Relaxed structures from a DFT study of N on O's site in YOF (R-3m)

They can include metastable forms and reference structures, such as a clean host or a free molecule. Learned potentials proposed many of the starting structures, and made any amorphous part.

A periodic cell (F22NO21Y22, charge +1), relaxed in r2SCAN with forces of up to 0.25 eV/Å left:
66
Lattice="7.5924 -6.5752 0 -7.5924 -2.1917 6.2998 -1.8981 -7.6711 -6.2998" pbc="T T T"
F 0.074 -8.791 -5.683
Y 3.863 -13.179 -4.518
Y -1.845 -9.866 -4.487
Y 1.888 -9.874 -4.539
O 0.033 -10.956 -3.966
O 3.765 -11.006 -4.049
N -1.759 -7.668 -3.888
O 1.804 -7.643 -3.857
O -1.382 -6.409 -3.16
O -0.017 -13.159 -2.295
O -5.671 -9.898 -2.288
O 5.663 -9.867 -2.295
O -1.908 -9.965 -2.211
O 1.972 -9.957 -2.248
O -3.876 -6.636 -2.216
Y -0.028 -4.245 -1.752
Y 3.845 -11.062 -1.74
Y -3.796 -11.024 -1.711
Y 0.019 -10.995 -1.711
Y -5.72 -7.7 -1.745
Y 5.747 -7.665 -1.711
Y -2.052 -7.807 -1.593
Y 2.104 -7.842 -1.649
F 1.407 -5.804 -1.104
F 0.032 -8.488 -0.908
F -5.623 -12.101 -0.658
F -7.584 -8.777 -0.74
F -1.724 -5.574 -0.678
F 0.007 -2.2 -0.709
F -1.921 -12.096 -0.638
F 1.86 -12.097 -0.63
F -3.838 -8.847 -0.639
F 3.882 -8.802 -0.638
F 3.575 -4.502 0.542
F -1.852 -14.255 0.636
F -0.012 -10.831 0.615
F -3.721 -4.438 0.639
F -1.904 -7.762 0.73
F -5.644 -7.721 0.67
F 1.952 -7.678 0.687
F 5.777 -7.673 0.734
F 0.106 -4.351 0.682
F -3.83 -10.948 0.782
Y -7.524 -8.74 1.529
Y -1.9 -12.093 1.739
Y -5.636 -5.481 1.725
Y -1.863 -5.493 1.718
Y -3.791 -8.8 1.798
Y 0.021 -8.783 1.762
Y 3.855 -8.78 1.758
Y 1.895 -5.5 1.772
O -1.875 -9.891 2.327
O 1.94 -9.882 2.272
O -3.774 -6.602 2.283
O 0.007 -6.595 2.278
O 3.813 -6.588 2.295
O -7.508 -6.525 2.286
O -1.857 -3.319 2.303
O 0.035 -8.779 4.001
O -5.654 -5.483 4.046
O -1.891 -5.519 3.989
O -3.741 -8.789 4.061
Y -3.759 -6.581 4.549
Y -5.65 -3.311 4.549
Y -0.016 -6.587 4.561
F -1.88 -7.667 5.654

A periodic cell (F44NO43Y44, charge +2, atomic moments summing to 0.7 μB), relaxed in r2SCAN:
132
Lattice="-1.8981 -1.0959 12.5995 -11.3886 2.1917 -6.2998 3.7962 -10.9587 -6.2998" pbc="T T T"
N -8.026 -8.546 -9.934
O -5.671 -7.716 -8.592
O -7.577 -4.373 -8.593
Y -3.742 -8.777 -8.038
Y -5.681 -5.483 -8.03
Y -7.382 -8.897 -7.765
F -1.908 -9.874 -7.002
F -7.692 -6.652 -7.021
F -3.795 -6.585 -6.998
F -9.489 -3.287 -6.995
F -0.099 -8.706 -5.698
F -3.786 -8.762 -5.598
F -9.515 -5.466 -5.632
F -5.732 -5.515 -5.646
F -1.904 -5.479 -5.628
F -7.591 -2.197 -5.623
F -7.554 -8.797 -5.518
F -9.769 1.248 -5.381
Y 1.705 -9.753 -4.85
Y -1.949 -9.856 -4.559
Y -3.802 -6.575 -4.572
Y -0.032 -6.53 -4.573
Y -9.483 -3.31 -4.556
Y -5.701 -3.291 -4.567
Y -5.678 -9.881 -4.499
Y -7.585 -6.569 -4.546
Y -7.595 -0.014 -4.545
O -5.687 -7.671 -3.995
O -1.894 -7.667 -4.005
O 1.849 -7.693 -3.993
O -7.592 -4.393 -4.007
O -3.81 -4.388 -4.023
O -9.5 -1.122 -4.014
O -5.712 -1.102 -4.009
O 2.42 -10.177 -2.751
O -5.699 -9.868 -2.266
O -1.924 -9.87 -2.259
O -7.588 -6.579 -2.285
O -3.785 -6.575 -2.295
O 0.001 -6.543 -2.279
O -9.48 -3.314 -2.283
O -5.693 -3.291 -2.288
O -1.911 -3.283 -2.301
O -11.346 -0.018 -2.273
O -7.599 -0.009 -2.295
O -3.809 -0.003 -2.308
Y -9.476 -7.666 -1.754
Y -1.904 -7.657 -1.758
Y -1.915 -1.109 -1.761
Y -5.687 -7.665 -1.734
Y 1.928 -7.536 -1.738
Y -7.579 -4.393 -1.723
Y -3.801 -4.385 -1.74
Y -0.019 -4.355 -1.742
Y -9.458 -1.153 -1.72
Y -5.693 -1.104 -1.732
F 0.335 -8.956 -0.975
F -7.573 -8.784 -0.673
F -3.809 -8.743 -0.67
F -9.497 -5.516 -0.664
F -5.685 -5.485 -0.683
F -1.909 -5.475 -0.677
F -7.585 -2.199 -0.67
F -3.788 -2.176 -0.673
F 0.011 -2.2 -0.669
F -9.392 1.035 -0.605
F -1.758 -7.746 0.583
F -0.032 -10.94 0.668
F -9.502 -7.752 0.69
F -5.72 -7.658 0.706
F -7.595 -4.394 0.692
F -3.804 -4.361 0.694
F -0.006 -4.377 0.695
F -9.499 -1.115 0.71
F -5.691 -1.084 0.704
F -1.864 -1.052 0.677
Y -3.78 -8.774 1.7
Y 0.023 -8.775 1.743
Y -7.513 -8.695 1.738
Y -9.492 -5.47 1.725
Y -5.68 -5.462 1.724
Y -1.894 -5.491 1.721
Y -11.388 -2.19 1.736
Y -7.604 -2.194 1.747
Y -3.81 -2.192 1.724
Y -0.028 -2.295 1.753
O -3.768 -6.591 2.248
O -5.675 -9.859 2.264
O -1.901 -9.86 2.265
O 1.909 -9.867 2.281
O -7.596 -6.566 2.3
O -0.002 -6.575 2.292
O -9.493 -3.301 2.298
O -5.705 -3.279 2.302
O -1.91 -3.29 2.294
O -11.402 -0.005 2.317
O -7.594 -0.01 2.318
O -3.807 0.054 2.311
O -3.797 -8.76 3.981
O 0.007 -8.766 3.982
O -5.688 -5.497 3.991
O -1.9 -5.469 3.998
O -11.393 -2.193 4.009
O -7.62 -2.181 4.045
O -3.8 -2.216 3.996
Y -1.92 -9.848 4.499
Y -3.786 -6.578 4.55
Y -0.006 -6.58 4.565
Y -9.495 -3.269 4.576
Y -5.714 -3.316 4.57
Y -1.901 -3.307 4.575
Y -3.897 -0.096 4.567
Y -11.419 0.005 4.562
Y -7.616 0.004 4.597
F -0.043 -10.932 5.519
F -1.893 -7.652 5.588
F -7.586 -4.409 5.606
F -3.8 -4.383 5.606
F 0 -4.399 5.615
F -5.679 -1.12 5.592
F -1.892 -0.976 5.585
F -9.616 -1.031 5.702
F -0.005 -6.59 7
F -5.709 -3.287 6.979
F -1.897 -3.242 6.953
F -7.583 -0.024 6.969
Y -3.816 -4.38 8.017
Y -5.709 -1.106 8.032
Y -1.916 -1.102 8.049
O -1.913 -5.454 8.579
O -3.806 -2.191 8.576
O -1.918 -1.094 10.313

A periodic cell (F22NO21Y22, charge +2, atomic moments summing to 0.8 μB), relaxed in r2SCAN with forces of up to 0.19 eV/Å left:
66
Lattice="7.5924 -6.5752 0 -7.5924 -2.1917 6.2998 -1.8981 -7.6711 -6.2998" pbc="T T T"
F -0.032 -8.82 -5.614
Y 3.706 -13.13 -4.556
Y 1.865 -9.88 -4.543
O 3.779 -10.972 -4.008
O 1.883 -7.685 -4.005
O -0.068 -11.013 -3.931
N -1.895 -8.024 -3.745
O -1.914 -9.108 -2.864
O -5.708 -9.878 -2.283
O 1.91 -9.86 -2.284
O 5.708 -9.873 -2.341
O -0.01 -6.559 -2.282
O -3.787 -6.546 -2.271
O 0.04 -13.203 -2.224
Y 5.67 -7.676 -1.751
Y 0.035 -4.381 -1.793
Y -3.937 -11.028 -1.675
Y 0.142 -11.031 -1.687
Y 3.81 -10.917 -1.734
Y -5.661 -7.711 -1.716
Y 1.893 -7.679 -1.713
Y -1.895 -7.425 -1.467
F -1.894 -11.729 -0.899
F -0.009 -2.236 -0.776
F -5.725 -12.068 -0.677
F 1.935 -12.046 -0.676
F -3.652 -8.861 -0.713
F -0.153 -8.86 -0.726
F 3.805 -8.78 -0.668
F 1.926 -5.506 -0.682
F -7.595 -8.805 -0.646
F -1.911 -5.354 -0.621
F 0.031 -4.5 0.631
F -3.826 -11.02 0.696
F 0.02 -11.009 0.692
F -5.64 -7.719 0.654
F 1.846 -7.714 0.663
F 5.73 -7.724 0.687
F -3.776 -4.384 0.748
F 3.77 -4.387 0.744
F -1.91 -14.354 0.76
F -1.884 -7.621 0.782
Y -0.002 -2.415 1.463
Y -1.898 -12.058 1.739
Y -7.509 -8.765 1.728
Y 3.816 -8.796 1.738
Y -5.66 -5.481 1.741
Y -3.793 -8.801 1.752
Y 0.008 -8.795 1.751
Y -1.908 -5.506 1.836
Y 1.89 -5.537 1.771
O -1.897 -9.881 2.273
O 1.902 -9.865 2.298
O -7.564 -6.61 2.251
O -3.797 -6.609 2.325
O 3.801 -6.606 2.296
O 0.008 -6.59 2.353
O -1.833 -3.328 2.374
O -3.812 -8.81 4.005
O -0.017 -8.777 4.022
O -5.684 -5.487 4.002
O -1.914 -5.522 4.094
Y -5.707 -3.29 4.549
Y -3.821 -6.629 4.591
Y 0.008 -6.62 4.589
F -1.932 -7.714 5.664

A periodic cell (F44NO43Y44, charge +5), relaxed in r2SCAN:
132
Lattice="-1.8981 -1.0959 12.5995 -11.3886 2.1917 -6.2998 3.7962 -10.9587 -6.2998" pbc="T T T"
O -7.315 -8.19 -9.62
O -7.662 -4.361 -8.61
Y -3.637 -8.953 -8.019
F -5.415 -7.6 -8.003
Y -5.804 -5.339 -8.013
Y -7.368 -9.021 -7.48
F -1.9 -9.954 -6.993
F -7.617 -6.679 -7.039
F -9.515 -3.269 -6.987
F -0.256 -8.608 -5.782
F -2.127 -5.659 -5.798
F -3.718 -8.553 -5.733
F -5.538 -5.624 -5.75
F -9.465 -5.477 -5.655
F -7.599 -2.203 -5.615
F -9.786 1.233 -5.453
F -7.545 -8.803 -5.377
Y 1.497 -9.666 -5.109
Y -0.095 -6.524 -4.589
Y -9.45 -3.337 -4.565
Y -7.604 -0.058 -4.561
Y -1.989 -9.844 -4.533
Y -7.566 -6.566 -4.529
Y -3.799 -6.573 -4.451
Y -5.678 -3.286 -4.548
O 1.795 -7.765 -4.006
O -5.667 -7.696 -3.967
O -7.53 -4.414 -4.024
O -3.806 -4.388 -3.991
O -9.501 -1.154 -4.003
O -5.715 -1.123 -4.012
O -1.905 -7.676 -3.937
N 2.854 -10.069 -3.361
O 2.239 -10.12 -2.259
O -7.588 -6.577 -2.296
O -0.017 -6.527 -2.293
O -9.448 -3.346 -2.284
O -1.932 -3.269 -2.313
O -7.58 -0.078 -2.309
O -3.838 0.009 -2.334
O -11.331 0.119 -2.324
O -5.723 -9.893 -2.228
O -1.952 -9.889 -2.25
O -3.79 -6.565 -2.238
O -5.666 -3.293 -2.25
Y -9.496 -7.648 -1.811
Y -0.062 -4.353 -1.771
Y -1.924 -1.109 -1.791
Y -5.679 -7.663 -1.741
Y -1.907 -7.669 -1.709
Y 1.834 -7.492 -1.698
Y -7.553 -4.409 -1.705
Y -3.789 -4.376 -1.698
Y -9.444 -1.204 -1.726
Y -5.666 -1.141 -1.717
F 0.186 -8.871 -0.867
F -7.575 -8.751 -0.734
F -3.812 -8.761 -0.655
F -5.702 -5.492 -0.652
F -1.911 -5.457 -0.676
F -0.046 -2.223 -0.685
F -9.512 -5.569 -0.645
F -7.589 -2.222 -0.647
F -3.685 -2.086 -0.577
F -9.323 0.992 -0.562
F -1.823 -7.696 0.633
F -0.04 -10.958 0.664
F -9.581 -7.903 0.659
F -5.682 -7.641 0.672
F -7.611 -4.445 0.739
F -0.003 -4.399 0.675
F -3.831 -4.341 0.711
F -9.52 -1.135 0.718
F -5.696 -1.116 0.756
F -1.595 -0.84 0.861
Y -7.461 -8.671 1.467
Y 0.009 -8.757 1.705
Y -3.822 -8.748 1.703
Y -9.537 -5.465 1.712
Y -1.886 -5.485 1.694
Y 0.001 -2.381 1.677
Y -11.422 -2.205 1.709
Y -5.692 -5.469 1.756
Y -7.619 -2.21 1.759
Y -3.835 -2.192 1.771
Y -9.49 1.041 1.876
O -1.955 -9.833 2.232
O 1.899 -9.853 2.256
O -5.8 -9.835 2.331
O -7.649 -6.676 2.339
O -3.779 -6.572 2.25
O 0.019 -6.569 2.265
O -9.516 -3.312 2.296
O -1.91 -3.26 2.277
O -11.418 -0.025 2.316
O -7.611 0.008 2.311
O -3.791 0.116 2.3
O -5.707 -3.319 2.352
O -0.02 -8.749 3.946
O -3.874 -8.726 4.036
O -1.867 -5.426 3.957
O -11.449 -2.21 3.973
O -7.638 -2.187 4.047
O -3.811 -2.175 4.032
O -5.724 -5.576 4.078
Y -1.944 -9.815 4.421
Y 0.008 -6.58 4.538
Y -3.701 -6.509 4.511
Y -5.731 -3.311 4.596
Y -1.902 -3.281 4.558
Y -9.548 -3.237 4.567
Y -3.96 -0.06 4.605
Y -11.454 -0.03 4.551
Y -7.64 -0.011 4.622
F -0.108 -10.917 5.373
F -1.879 -7.589 5.556
F -7.646 -4.401 5.612
F -3.776 -4.394 5.591
F 0 -4.354 5.558
F -5.733 -1.114 5.619
F -9.656 -1.076 5.689
F -1.833 -1.016 5.663
F -1.908 -3.247 6.95
F -0.014 -6.6 7.003
F -5.72 -3.302 6.962
F -7.677 -0.009 7.006
Y -3.854 -4.362 8.005
Y -5.743 -1.101 8.027
Y -1.955 -1.12 8.082
O -1.995 -5.482 8.515
O -3.838 -2.194 8.576
O -1.928 -1.094 10.317

A periodic cell (F22NO21Y22, charge +5), relaxed in r2SCAN with forces of up to 0.33 eV/Å left:
66
Lattice="7.5924 -6.5752 0 -7.5924 -2.1917 6.2998 -1.8981 -7.6711 -6.2998" pbc="T T T"
F -0.214 -8.631 -5.498
Y 3.657 -13.058 -4.677
Y 1.829 -9.84 -4.48
O 3.745 -10.984 -4.036
O 1.792 -7.611 -3.861
O -0.1 -10.931 -3.839
N -1.725 -7.563 -3.602
O -1.845 -8.72 -3.069
O -0.877 -6.82 -2.963
O 5.707 -9.89 -2.366
O -5.637 -9.877 -2.268
O -3.636 -6.648 -2.318
O 0.069 -13.179 -2.221
O 1.984 -9.929 -2.231
O 3.843 -6.658 -2.21
Y -5.618 -7.703 -1.806
Y 0.037 -4.245 -1.846
Y 3.888 -10.977 -1.75
Y 5.75 -7.676 -1.727
Y -3.977 -11.114 -1.567
Y 0.206 -11.081 -1.609
Y 2.084 -7.837 -1.601
F 1.513 -5.748 -1.168
Y -2.044 -7.537 -1.097
F -1.884 -11.712 -0.829
F -7.504 -8.757 -0.794
F -0.116 -8.69 -0.803
F 0.001 -2.246 -0.775
F 2.043 -12.111 -0.679
F -3.539 -9.003 -0.695
F 3.927 -8.809 -0.601
F -1.73 -5.455 -0.644
F -5.812 -12.016 -0.548
F -5.421 -7.761 0.546
F 0.164 -4.501 0.594
F -1.825 -14.285 0.703
F 0.096 -10.934 0.692
F 1.908 -7.649 0.692
F -3.636 -4.409 0.746
F 3.593 -4.437 0.662
F -3.873 -10.984 0.811
F -1.671 -1.054 0.834
F -1.884 -7.668 1.007
Y -7.287 -8.581 1.367
Y 0.02 -2.493 1.436
Y -1.891 -12.042 1.711
Y -5.567 -5.415 1.743
Y 0.076 -8.79 1.82
Y 3.911 -8.785 1.778
Y 1.881 -5.532 1.847
Y -3.768 -8.844 1.891
Y -1.893 -5.498 1.927
O -7.452 -6.595 2.234
O -1.841 -9.902 2.314
O 1.996 -9.828 2.304
O 3.832 -6.578 2.28
O -3.8 -6.625 2.364
O 0.015 -6.564 2.387
O -1.713 -3.318 2.474
O 0.032 -8.766 4.046
O -5.662 -5.433 4.022
O -1.963 -5.547 4.151
Y -5.663 -3.267 4.549
Y -3.866 -6.649 4.597
Y -0.002 -6.606 4.604
F -1.914 -7.7 5.662

A periodic cell (F44NO43Y44, charge +4, atomic moments summing to 0.8 μB), relaxed in r2SCAN with forces of up to 0.11 eV/Å left:
132
Lattice="-1.8981 -1.0959 12.5995 -11.3886 2.1917 -6.2998 3.7962 -10.9587 -6.2998" pbc="T T T"
N -7.948 -8.314 -9.941
O -7.574 -4.406 -8.582
O -5.708 -7.701 -8.537
Y -3.732 -8.752 -8.028
Y -5.67 -5.462 -8.014
Y -7.355 -8.772 -7.536
F -1.898 -9.87 -7.008
F -3.789 -6.581 -6.987
F -9.477 -3.312 -6.994
F -7.697 -6.658 -6.906
F -0.135 -8.701 -5.702
F -3.794 -8.767 -5.586
F -5.748 -5.502 -5.618
F -1.907 -5.46 -5.638
F -9.509 -5.447 -5.603
F -7.648 -2.183 -5.558
F -9.722 1.217 -5.513
F -7.551 -8.817 -5.402
Y 1.66 -9.657 -4.894
Y -3.818 -6.568 -4.561
Y -0.073 -6.506 -4.591
Y -1.959 -9.848 -4.549
Y -7.587 -6.529 -4.481
Y -9.487 -3.315 -4.508
Y -5.705 -3.28 -4.538
Y -7.587 0.006 -4.543
Y -5.669 -9.872 -4.442
O 1.833 -7.589 -4.083
O -5.689 -7.669 -3.967
O -1.907 -7.655 -4.003
O -3.82 -4.387 -4.007
O -5.706 -1.093 -4.003
O -7.611 -4.361 -3.937
O -9.574 -1.074 -3.929
O -11.477 1.385 -3.282
O 2.563 -9.952 -2.722
O -1.938 -9.872 -2.265
O -3.789 -6.564 -2.282
O -0.007 -6.571 -2.288
O -5.683 -3.276 -2.255
O -1.928 -3.288 -2.298
O -7.541 0.008 -2.295
O -3.784 -0.004 -2.334
O -5.683 -9.855 -2.226
O -7.583 -6.558 -2.244
O -9.519 -3.275 -2.176
Y -1.921 -7.652 -1.75
Y 1.923 -7.533 -1.754
Y -0.042 -4.404 -1.763
Y -1.912 -1.107 -1.779
Y -9.464 -7.675 -1.74
Y -5.673 -7.649 -1.702
Y -7.567 -4.393 -1.667
Y -3.797 -4.384 -1.715
Y -9.267 -1.154 -1.673
Y -5.637 -1.091 -1.721
F -11.351 -0.443 -1.503
F 0.347 -8.959 -0.939
F -7.564 -8.745 -0.653
F -3.786 -8.734 -0.653
F -1.92 -5.471 -0.661
F -0.03 -2.245 -0.738
F -9.525 -5.526 -0.648
F -5.671 -5.467 -0.64
F -7.517 -2.165 -0.624
F -3.732 -2.129 -0.631
F -9.388 1.027 -0.601
F -1.749 -7.708 0.608
F 0.022 -4.479 0.648
F -9.637 -1.25 0.614
F 0.003 -10.969 0.674
F -9.516 -7.732 0.678
F -5.684 -7.645 0.733
F -7.607 -4.378 0.71
F -3.762 -4.323 0.736
F -5.635 -1.053 0.75
F -1.753 -0.969 0.723
Y -0.006 -2.412 1.466
Y -3.773 -8.759 1.705
Y 0.04 -8.791 1.718
Y -7.504 -8.678 1.732
Y -9.47 -5.452 1.729
Y -5.656 -5.449 1.748
Y -3.797 -2.163 1.736
Y -1.872 -5.506 1.752
Y -7.601 -2.212 1.783
Y -11.388 -2.181 1.867
O -1.897 -9.859 2.242
O 1.923 -9.875 2.295
O -5.695 -9.844 2.284
O -7.582 -6.561 2.303
O -3.731 -6.564 2.29
O 0.007 -6.59 2.315
O -5.699 -3.269 2.31
O -1.831 -3.264 2.337
O -7.622 -0.033 2.308
O -3.741 0.11 2.348
O -9.491 -3.307 2.361
O -11.377 -0.003 2.37
O 0.009 -8.798 3.962
O -3.793 -8.749 3.982
O -5.679 -5.487 4.016
O -3.849 -2.189 3.995
O -1.837 -5.427 4.097
O -11.404 -2.2 4.068
O -7.62 -2.185 4.065
Y -1.925 -9.86 4.472
Y 0.002 -6.68 4.549
Y -3.781 -6.583 4.577
Y -9.497 -3.285 4.621
Y -5.754 -3.31 4.587
Y -2.071 -3.297 4.592
Y -3.925 -0.068 4.592
Y -11.389 0.022 4.606
Y -7.62 -0.005 4.62
F -0.066 -10.923 5.518
F -1.86 -0.931 5.521
F -1.866 -7.679 5.596
F -7.613 -4.397 5.638
F -3.819 -4.35 5.624
F -5.691 -1.102 5.612
F -9.578 -1.064 5.7
F -0.001 -6.284 6.841
F -1.738 -3.31 6.88
F -5.715 -3.284 6.991
F -7.607 -0.011 6.99
Y -3.843 -4.399 8.037
Y -5.705 -1.11 8.018
Y -1.899 -1.112 8.091
O -1.928 -5.459 8.601
O -3.767 -2.215 8.557
O -1.906 -1.1 10.339

A periodic cell (F22NO21Y22, charge +4, atomic moments summing to 0.8 μB), relaxed in r2SCAN with forces of up to 0.19 eV/Å left:
66
Lattice="7.5924 -6.5752 0 -7.5924 -2.1917 6.2998 -1.8981 -7.6711 -6.2998" pbc="T T T"
F -0.223 -8.575 -5.423
Y 3.487 -12.99 -4.938
Y -1.852 -9.959 -4.559
Y 1.862 -9.733 -4.506
O 3.7 -10.984 -4.08
O 1.937 -14.185 -3.963
O 0.063 -10.946 -3.97
O 1.828 -7.564 -3.874
N -2.538 -7.164 -3.433
O -1.312 -6.735 -3.112
O -3.45 -6.723 -2.47
O -5.611 -9.863 -2.26
O -1.796 -9.769 -2.271
O 5.673 -9.837 -2.323
O 0.036 -13.148 -2.226
O 1.996 -9.862 -2.24
Y -5.66 -7.706 -1.755
Y 0.095 -10.981 -1.697
Y -3.732 -10.914 -1.689
Y 3.873 -10.929 -1.734
Y 5.766 -7.634 -1.726
Y -0.05 -4.214 -1.735
Y 2.126 -7.786 -1.615
F 0.593 -6.269 -1.362
Y -1.734 -7.842 -1.219
F 2.146 -12.164 -0.848
F -7.469 -8.745 -0.724
F 0.012 -2.192 -0.67
F -5.732 -12.016 -0.556
F -1.872 -12.019 -0.634
F 0.146 -8.778 -0.588
F 3.947 -8.759 -0.632
F -3.715 -8.665 -0.62
F -1.872 -5.531 -0.635
F 3.441 -4.626 0.388
F -1.884 -14.376 0.683
F 0.125 -10.997 0.671
F -3.814 -10.868 0.75
F -5.598 -7.616 0.67
F 2.021 -7.547 0.689
F 5.863 -7.523 0.732
F 0.141 -4.377 0.662
F -3.761 -4.335 0.682
F -1.823 -7.696 0.921
Y -7.41 -8.585 1.503
Y -1.892 -12.046 1.714
Y -5.627 -5.429 1.742
Y -3.77 -8.752 1.847
Y 3.879 -8.748 1.771
Y -1.859 -5.431 1.759
Y 0.09 -8.777 1.851
Y 1.871 -5.488 1.857
O -1.838 -9.873 2.325
O 1.987 -9.832 2.347
O -7.542 -6.559 2.319
O 0.02 -6.564 2.346
O -3.748 -6.534 2.271
O -1.817 -3.256 2.299
O -5.68 -5.487 4.046
O -1.864 -5.38 4.027
O -3.774 -8.711 4.092
O 0.071 -8.748 4.077
Y -3.727 -6.455 4.467
Y 0.02 -6.533 4.581
Y -5.637 -3.281 4.595
F -1.903 -7.577 5.49

A periodic cell (F44NO43Y44, charge +4, atomic moments summing to 0.8 μB), relaxed in r2SCAN with forces of up to 0.11 eV/Å left:
132
Lattice="-1.8981 -1.0959 12.5995 -11.3886 2.1917 -6.2998 3.7962 -10.9587 -6.2998" pbc="T T T"
O -7.052 -7.901 -9.455
O -7.637 -4.348 -8.623
Y -3.617 -8.944 -8.007
Y -5.777 -5.319 -8.024
F -5.178 -7.431 -7.788
Y -7.466 -8.958 -7.539
F -1.869 -9.937 -6.986
F -7.6 -6.645 -6.974
F -9.493 -3.286 -6.997
F -2.122 -5.651 -5.8
F -0.161 -8.66 -5.72
F -3.715 -8.621 -5.683
F -5.538 -5.541 -5.711
F -9.475 -5.476 -5.647
F -7.59 -2.186 -5.614
F -7.548 -8.801 -5.407
F -9.81 1.281 -5.425
Y 1.598 -9.719 -4.934
Y -0.05 -6.538 -4.588
Y -9.453 -3.321 -4.577
Y -5.668 -3.289 -4.556
Y -7.595 -0.043 -4.554
Y -1.962 -9.848 -4.539
Y -7.564 -6.555 -4.532
Y -3.788 -6.572 -4.462
O -5.663 -7.679 -3.979
O -1.884 -7.67 -3.954
O 1.831 -7.716 -4.035
O -7.539 -4.4 -4.026
O -3.778 -4.382 -3.982
O -9.508 -1.122 -4.013
O -5.698 -1.112 -4.012
N 3.106 -10.524 -3.445
O 2.21 -10.058 -2.485
O -1.919 -9.882 -2.258
O -7.577 -6.569 -2.287
O -3.77 -6.57 -2.253
O 0.017 -6.551 -2.29
O -9.449 -3.324 -2.293
O -5.667 -3.298 -2.273
O -1.901 -3.273 -2.296
O -7.574 -0.075 -2.303
O -3.808 0.005 -2.314
O -11.348 0.088 -2.294
O -5.701 -9.879 -2.249
Y -9.485 -7.647 -1.785
Y -0.029 -4.371 -1.762
Y -1.915 -1.112 -1.751
Y -5.661 -7.655 -1.748
Y -1.877 -7.67 -1.719
Y 1.896 -7.569 -1.746
Y -7.553 -4.394 -1.712
Y -3.776 -4.378 -1.706
Y -9.455 -1.175 -1.731
Y -5.66 -1.148 -1.723
F 0.222 -8.893 -0.874
F -3.787 -8.763 -0.657
F -7.551 -8.749 -0.737
F -9.492 -5.551 -0.652
F -5.681 -5.477 -0.659
F -1.892 -5.469 -0.68
F -7.587 -2.212 -0.657
F 0.005 -2.218 -0.676
F -3.744 -2.154 -0.637
F -9.376 1.061 -0.627
F -1.8 -7.709 0.631
F -0.031 -10.954 0.682
F -9.525 -7.862 0.683
F -5.635 -7.632 0.662
F -7.593 -4.415 0.718
F -3.799 -4.35 0.71
F 0.003 -4.379 0.684
F -9.507 -1.094 0.698
F -5.694 -1.117 0.73
F -1.778 -0.979 0.718
Y -7.431 -8.637 1.48
Y -3.788 -8.755 1.721
Y 0.027 -8.763 1.712
Y -9.511 -5.462 1.708
Y -1.866 -5.486 1.695
Y -0.02 -2.328 1.705
Y -11.405 -2.196 1.709
Y -7.604 -2.199 1.75
Y -3.814 -2.191 1.744
Y -5.663 -5.452 1.752
Y -9.474 1.061 1.842
O 1.913 -9.855 2.275
O -5.769 -9.823 2.342
O -1.93 -9.839 2.262
O -7.573 -6.603 2.316
O -3.754 -6.576 2.26
O 0.025 -6.572 2.27
O -9.498 -3.293 2.287
O -5.696 -3.302 2.342
O -1.901 -3.274 2.287
O -11.405 -0.012 2.32
O -7.597 0.012 2.306
O -3.816 0.069 2.286
O 0.005 -8.756 3.959
O -1.851 -5.441 3.967
O -11.429 -2.202 3.972
O -7.622 -2.173 4.045
O -3.791 -2.187 4.018
O -3.832 -8.73 4.056
O -5.684 -5.546 4.086
Y -1.905 -9.83 4.474
Y 0.028 -6.578 4.545
Y -3.688 -6.517 4.517
Y -11.436 -0.018 4.548
Y -5.708 -3.295 4.593
Y -1.891 -3.291 4.563
Y -9.535 -3.234 4.563
Y -3.893 -0.06 4.572
Y -7.613 0.004 4.611
F -0.08 -10.902 5.493
F -1.858 -7.608 5.581
F -7.634 -4.377 5.599
F -3.748 -4.39 5.609
F 0.011 -4.359 5.573
F -5.7 -1.104 5.614
F -9.649 -1.05 5.694
F -1.871 -0.994 5.657
F 0.016 -6.574 6.989
F -5.704 -3.302 6.964
F -1.886 -3.232 6.957
F -7.652 -0.005 7.006
Y -3.83 -4.361 8.018
Y -5.717 -1.098 8.035
Y -1.947 -1.113 8.095
O -1.969 -5.484 8.52
O -3.822 -2.198 8.591
O -1.928 -1.087 10.333

A periodic cell (F22NO21Y22, charge +4, atomic moments summing to 0.8 μB), relaxed in r2SCAN with forces of up to 0.27 eV/Å left:
66
Lattice="7.5924 -6.5752 0 -7.5924 -2.1917 6.2998 -1.8981 -7.6711 -6.2998" pbc="T T T"
F -0.123 -8.653 -5.506
Y 3.426 -12.947 -5.073
Y -1.802 -9.944 -4.544
Y 1.868 -9.716 -4.502
O 3.666 -10.995 -4.084
O 0.096 -10.959 -3.95
O 1.985 -14.161 -3.944
O 1.825 -7.568 -3.876
N -2.746 -6.829 -3.435
O -1.464 -7.213 -3.339
O -5.592 -9.864 -2.252
O 5.672 -9.854 -2.323
O 0.065 -13.161 -2.204
O -1.779 -9.815 -2.249
O 2.014 -9.85 -2.225
O -3.398 -6.734 -2.227
Y 0.114 -10.998 -1.674
Y -3.711 -10.926 -1.692
Y 3.869 -10.936 -1.71
Y -5.631 -7.709 -1.725
Y 5.777 -7.647 -1.74
Y -0.045 -4.227 -1.719
Y 2.128 -7.778 -1.616
F 0.405 -6.411 -1.555
Y -1.679 -7.878 -1.229
F 2.109 -12.136 -0.786
F -7.467 -8.757 -0.713
F 0.005 -2.21 -0.666
F -5.689 -12.074 -0.576
F -1.87 -12.043 -0.631
F -3.671 -8.722 -0.578
F 3.976 -8.73 -0.609
F -1.806 -5.492 -0.645
F 0.185 -8.836 -0.539
F 3.335 -4.714 0.282
F -1.91 -14.388 0.649
F 0.098 -11.041 0.712
F -5.616 -7.64 0.674
F 2.039 -7.507 0.675
F 0.199 -4.395 0.658
F -3.737 -4.332 0.677
F -3.812 -10.895 0.765
F 5.96 -7.453 0.76
F -1.795 -7.685 0.92
Y -7.445 -8.632 1.521
Y -1.903 -12.066 1.72
Y -5.637 -5.446 1.733
Y -1.833 -5.428 1.737
Y -3.768 -8.756 1.828
Y 3.904 -8.74 1.783
Y 0.099 -8.79 1.86
Y 1.889 -5.498 1.887
O -3.741 -6.529 2.232
O -1.839 -9.881 2.324
O 2.011 -9.836 2.328
O -7.58 -6.626 2.344
O 0.042 -6.576 2.345
O -1.784 -3.24 2.277
O -5.687 -5.497 4.027
O -1.843 -5.381 3.995
O 0.091 -8.773 4.076
O -3.78 -8.718 4.073
Y -3.724 -6.452 4.41
Y 0.046 -6.548 4.567
Y -5.616 -3.29 4.592
F -1.9 -7.583 5.39
